Simulation summary

| crystal | functional | shear sound velocity [km/s] | Debye temperature θ$_D$ [K] | measured |
|---|---|---|---|---|
| hexagonal ReB$_2$ | r2SCAN | 4.80 | 750 | Debye temperature = 731 K (hexagonal ReB2 type, 295 K, from elastic constants, resonant ultrasound spectroscopy) |